Within r²SCAN+rVV10, GdOCl in Pmmn is found to have a total magnetic moment per atom of 0.00 Bohr magnetons per atom.
Within drift-diffusion with the PBEsol/HSE06 barrier, MoC/HfO₂ (2.9 nm)/SiO₂ (0.4 nm) with 1 Al in the cap plane and 2 Ir in the contact plane is found to have a threshold voltage of 0.204 V and a channel sheet density Ns of 8.13 10¹²/cm².
trigonal Cl2 Zn1 in P3̄m1, #164 was studied in r²SCAN+rVV10, where its cell volume per atom equals 20.9 Å³/atom. When Cl2 Zn1 (P21/c) is measured, the volume is 25.10 Å³/atom (diffraction).
PbAl2S4 in I422 was studied in DFT (PBEsol), where its cell volume per atom equals 22.4 Å³/atom.
Within RPBE, the (210) surface plane of TiNiSi-type YbPdSb is found to have an Ead of C using RPBE of 3.52 eV.
The (10-2) surface of Ba4RhPdAg2 in Pm was studied in r2SCAN meta-GGA, where its surface energy per unit area equals 0.45 J/m^2.
cubic BN:Be (N_Be = 10^18 cm⁻³, T_growth = 1700 °C, anion share = 1) was studied in r²SCAN, where its common logarithm of the number of holes per cubic centimeter equals 17.38, its acceptor depth equals 0.174 eV and its thermodynamic supersaturation equals -1.40 eV.
The (110) surface plane of cubic Fe1 Nb1 Sb1 in F4̄3m, #216 (NM calculation) was studied in r²SCAN+rVV10, where its workfunction equals 4.20 eV.
Within r²SCAN+rVV10, GaAlS3 in Cmc21 is found to have a total magnetic moment per atom of 0.00 Bohr magnetons per atom.
Within r2SCAN meta-GGA, the (0001) surface plane of trigonal Hf2 Re3 W3 Y1 in P3̄m1, #164 is found to have a workfunction of 2.51 eV.
The (0001) surface plane of rhombohedral Cd3 Cl8 Li2 in R3̄m, #166 was studied in r²SCAN+rVV10, where its surface energy per unit area equals 0.10 J/m^2.
cubic Ir1 La2 Mg1 in Fm3̄m, #225 was studied in DFT (PBE), where its total magnetic moment per atom equals 0.00 Bohr magnetons per atom.